Simulation summary

A (-111) slab of C7H9Cl4Hg2NO (P-1) (terminated by H over H and H) was studied in r2SCAN+rVV10, where its surface energy per unit area equals 0.2 J/m2.
A neutral tellurium-site vacancy (V_Te) in wurtzite magnesium telluride (in the tellurium-rich limit) was studied in r2SCAN+rVV10, where its formation energy E_f equals 4.0 eV.
Within r2SCAN, a (102) slab of Ca4CN4 (Pnma) (terminated by N (out of CaN2) over C (out of CaC), Ca (out of CaC), CaN, CaCN2, CaN (out of CaN2) and N) is found to have a surface energy per unit area of 0.9 J/m2.
The (001) surface of Sc3PN (Cmcm) (ending in half a plane of ScP over Sc) was studied in r2SCAN, where its electron work function equals 3.3 eV.
Within r2SCAN+rVV10, ZnIrSr2 (R3m) is found to have a layer exfoliation energy of 36.2 meV/Å², an exfoliation energy of 146 meV/atom, a density of states D(EF) of the free-standing layer of 0.72 per eV per atom, a monolayer work function of 3.02 eV and a monolayer thickness t (top to bottom atomic plane) of 3.85 Å.
Within HSE06, a hydrogen interstitial (H_i) in Nb3TaLi4O12 (R3) is found to have a (+/0) level relative to the valence band maximum of 4.27 eV, a donor ionization energy (+/0) of 0.83 eV, an acceptor ionization energy (0/-) of 4.75 eV and a (0/-) level's depth below the conduction band minimum of 0.35 eV.
Within r2SCAN, a dilute S solute in Ga3Ti2Zr3 (P6_3/mcm) (remark: it replaces Ga) is found to have a solution enthalpy at the solid solubility limit of 0.11 eV and a solute misfit volume of -7.9 Å³ per solute atom.
Within HSE06, an oxygen-site vacancy (V_O) in NbSbO4 (Pna2_1) (site 4a: 0.08 0.7 0.44) (remark: further charges may be stable) is found to have a (2+/+) level relative to the valence band maximum of 3.00 eV, a (2+/+) level's depth below the conduction band minimum of 0.73 eV, a (+/0) level relative to the valence band maximum of 3.00 eV and a donor ionization energy (+/0) of 0.72 eV.
The (011) surface of SrTiO3 (Imma) (ending in SrO (out of SrO2) over O, from the bulk band edges) was studied in HSE06, where its ionization potential (IP) equals 5.8 eV. Experiment gives SrTiO3 (cubic perovskite, Pm-3m) an ionisation energy of 7.5 eV ((001) face, photoelectron spectroscopy).
The (100) surface of ScRe2O6 (P21/c) (ending in half a plane of O over Sc and, on the other side, ending in half a plane of O over O and Re) was studied in r2SCAN, where its average surface energy of the two slab faces equals 1.99 J/m2 and its average isotropic surface stress (positive = tensile) equals -0.2 N/m.
Within r2SCAN+rVV10, As2Se3 (C2/m) is found to have a calculated minimum direct band gap of 0.80 eV. Experiment gives As2Se3 (phase not stated) a smallest direct gap of 2.2 eV (single crystal, optical absorption and photoconduction).
Within HSE06, a (20-1) slab of RuBi2O6 (C2/m) (terminated by O over O, O and RuO, from the bulk band edges) is found to have an electron affinity (EA) of 5.3 eV.
A (011) slab of MgV2O10P2 (P2_1/c) (terminated by O over a half layer of Mg and VO, from the bulk band edges) was studied in r2SCAN+U, where its ionization potential (IP) equals 6.8 eV.
Within r2SCAN+U, a (110) slab of trirutile cobalt tantalate (terminated by 2 O over O, from the bulk band edges) is found to have an electron affinity (EA) of 4.4 eV.
Within r2SCAN+U, a (11-20) slab of SnScCo2O6 (R3) (terminated by O over 2 O, from the bulk band edges) is found to have an electron affinity (EA) of 4.2 eV.
Within HSE06, a (010) slab of germanium diselenide (GeSe2) (Ibam) (terminated by Se over Ge, from the bulk band edges) is found to have an ionization potential (IP) of 6.3 eV.